First-principles data

formula, symmetry, system, theory, theoretical minimum direct energy gap [eV], observed
tetragonal SiS2, -, -, GW (G0W0 from PBE), 4.164, -
yttrium indium gallium oxide (Y2InGaO6), #187, -1% [1-100] uniaxial strain, WC, 2.556, -
GeBi4Te7, #164, -, HSE06@PBE, 0.658, band gap 0.21 eV (electrical resistivity)
Cd2Ti2P3Cl3, C2/m, -, PBEsol0, 1.830, -
rock-salt PbTe, Fm-3m, "+2% uniaxial strain along [001], other dimensions held", DFT-PBE, 0.850, "unstrained PbTe (rocksalt, Fm-3m): smallest direct gap 0.32 eV (300 K)"
cubic spinel CdIn2O4, -, (001) plane strained biaxially by +1.6%, GLLB-SC, 2.519, -
Zn2InAl3O8, R-3m, at 12 GPa, DFT-HSE06, 5.070, -
Mg2H2O3, -, 2D sheet, DFT-PBEsol, 2.729, -
ScLuAl2O6, I-42m, -, LAK, 3.642, -
beryllium zinc hydride (Be2ZnH6), #21, -, HSE06@PBE, 6.765, -
SnSb2Te4, -, "2D sheet, biaxial in-plane strain ε = +1%", HSE06@PBE, 0.951, -
lanthanum yttrium oxide (La4Y2O9), #146, (0001) plane strained biaxially by +1%, DFT-PBEsol, 3.955, -
W2Mo2Se3Te5, #156, "under uniaxial strain of +2% in the [0001] direction, other dimensions fixed", optB88-vdW, 0.362, -
zinc-blende GeC, #216, -, GW (G0W0 from PBEsol), 4.378, -
W2Mo2S3Se5, #156, (0001) plane strained biaxially by -1%, HSE06@PBE, 1.900, -
scandium niobium oxide (ScNbO4), #115, P = 4 GPa, GW (G0W0 from PBE), 3.157, "ScNbO4 (monoclinic wolframite-type, P2/c) at ambient pressure: band gap 4.8 eV (powder, UV-vis diffuse reflectance)"